DFT results

monoclinic zirconium titanium oxide ZrTiO₄ in Cm, uniaxial strain ε = +1.6% along [010]; GGA-PBEsol (remark: doubtful); effective mass of electrons: 5.34 m_e
cubic perovskite CsCdBr₃; BLYP; modulus of rigidity (Hill average): 9.77 GPa; E_Hill: 25.33 GPa; stiffness matrix element C11: 35.33 GPa; stiffness matrix element C12: 13.43 GPa; stiffness matrix element C44: 9.05 GPa [experiment: CsCdBr3 (P63/mmc): shear modulus = 4.5 GPa (single crystal, G44=G55, approximate)]
rhombohedral ZnSiN₂ in R3m, +1.6% (0001) biaxial strain; PBE+D2; atomic volume: 10.8 Å^3/atom
rhombohedral ZnGeN₂ in R3m; PET-OMAD-S+D3(BJ) (machine-learned potential); stiffness matrix element C44: 68.22 GPa
half-Heusler TiCoSb in F4̄3m, uniaxial strain ε = -2.4% along [110]; r²SCAN; energy difference ΔE with respect to the unstrained lattice: 6.343 meV per atom; uniaxial normal stress (compression negative): -5.059 GPa
orthorhombic sodium tantalum niobium oxide Na₂TaNbO₆ in Pmm2, P = 12 GPa; GGA-PBEsol (remark: doubtful); effective mass of electrons: 0.39 m_e
GeSnSe₄, two-dimensional crystal; r²SCAN; electron affinity: 5.53 eV
cubic niobium nitride Nb₄N in Pm3̄m; r²SCAN; atomic volume: 15.8 Å^3/atom
L11 CuNi in R3̄m; revTPSS; average Fermi velocity: 3.665 10⁵ m/s
tetragonal Ni-Mn-Cu compound Ni₄MnCu₃ in I4/mmm, +1.5% biaxial strain parallel to (001), zero out-of-plane strain; GGA-PBE; maximum site-projected spin moment: 3.405 μB; energy difference ΔE with respect to the unstrained lattice: 4.974 meV per atom; average of the two in-plane principal stresses (tension taken as positive): 4.653 GPa
Hg2ZnS3 in I-4m2; PET-OMat-S+D3(BJ) (machine-learned potential); stiffness matrix element C44: 27.07 GPa; Poisson's ratio (Voigt–Reuss–Hill average): 0.359; longitudinal acoustic velocity (polycrystalline average): 3.623 km/s; speed of sound (shear waves, polycrystal): 1.698 km/s; θD^el: 198.5 K
rhombohedral zinc indium gallium oxide Zn₃InGaO₆ in R3m, +2.4% (0001) biaxial strain; MACE-MPA-0+D3(BJ) (machine-learned potential); atomic volume: 12.4 Å^3/atom
hexagonal Co-Cu-In compound CoCuIn in P6₃/mmc; GGA-PBE; electronic DOS in a window of about ±0.2 eV centered on the Fermi energy: 0.655 states/eV per atom; spin polarisation in the vicinity of the Fermi level: -39.04 %; maximum site-projected spin moment: 1.271 μB
Sn6C5Ge in P3m1; optB88-vdW (remark: doubtful); electronic DOS in a window of about ±0.4 eV centered on the Fermi energy: 0.140 states/eV per atom
orthorhombic rubidium sulfide Rb₂S₃ in Cmc2₁, +1% biaxial strain parallel to (100), zero out-of-plane strain; GLLB-SC; direction-averaged hole mass mh (harmonic mean): 4.860 m_e
trigonal Na₄Ga₄SSe₇ in P3m1; r2SCAN+D3(BJ); mass density: 3.869 g cm⁻³; mean distance to the closest neighbouring atom: 2.666 Å; a-axis length: 3.770 Å; c lattice constant: 33.32 Å; average of the 4 shortest interatomic distances from the Na site: 2.892 Å
MgO in P42/mnm, +1% uniaxial strain along [001]; GGA-PBEsol; direction-averaged hole mass mh (harmonic mean): 1.944 m_e; energy difference ΔE with respect to the unstrained lattice: 0.437 meV per atom; uniaxial normal stress (compression negative): 1.162 GPa
orthorhombic TiSiCSn in Pmm2; GGA-PBEsol; E_form: 0.41 eV atom⁻¹
rock-salt RbCl in Fm3̄m, P = 3 GPa; r²SCAN; melting temperature: 1118 K [experiment: RbCl (Fm-3m) at ambient pressure: melting point = 724 °C]
Re2Se3Te in P-3m1; optB88-vdW; electronic DOS in a window of about ±0.4 eV centered on the Fermi energy: 0.890 states/eV per atom
hexagonal tungsten rhenium sulfide WReS₄ in P6̄m2, P = 6 GPa; r²SCAN; electronic DOS in a window of about ±0.2 eV centered on the Fermi energy: 0.540 states/eV per atom
orthorhombic hafnium zirconium oxide HfZr₃O₈ in Amm2, +5.4% [001]/[010] shear strain; PBE0@PBE; calculated band-gap energy: 6.90 eV
monoclinic tin platinum sulfide SnPtS₄ in P2/m, -1% (001) biaxial strain; PBE+D3(BJ); atomic volume: 19.7 Å^3/atom
tetragonal magnesium lanthanum yttrium oxide MgLaYO₄ in I4mm, P = 4 GPa; DFT-LDA; atomic volume: 12.1 Å^3/atom
orthorhombic Pd-Au-Sn compound PdAuSn₈ in C222; GGA-PBEsol; atomic volume: 25.6 Å^3/atom
hexagonal V-Al compound VAl in P6̄m2, +1.5% (0001) biaxial strain; revPBE; electronic DOS in a window of about ±0.2 eV centered on the Fermi energy: 0.736 states/eV per atom; average Fermi velocity: 3.438 10⁵ m/s; energy difference ΔE with respect to the unstrained lattice: 6.511 meV per atom; average of the two in-plane principal stresses (tension taken as positive): 4.358 GPa
cubic GeTe in Fm-3m; SCAN; atomic volume: 25.9 Å^3/atom [experiment: volume = 27.16 Å³/atom (diffraction)]
hexagonal Ca-Cu compound CaCu₅ in P6/mmm; PET-OMat-S (machine-learned potential); atomic volume: 15.1 Å^3/atom
IrCo in R-3m, +1.6% uniaxial strain along [11-20]; AM05 (remark: not the ground state); magnetic moment: 0.73 μ_B/atom
CuBr-IV, +2.25% biaxial strain parallel to (001), zero out-of-plane strain; PBE+D3(BJ); longest Cu bond length in the first coordination shell: 2.745 Å
tetragonal YNi₂B₂C in I4/mmm, -2% (001) biaxial strain; r²SCAN; calculated band-gap energy: 0.00 eV [experiment: unstrained YNi2B2C (I4/mmm): band gap = 0 eV (a metal, no gap)]
monoclinic Ge₂STe in Pm, +1.6% (100) biaxial strain; HSE; calculated minimum direct energy gap: 0.665 eV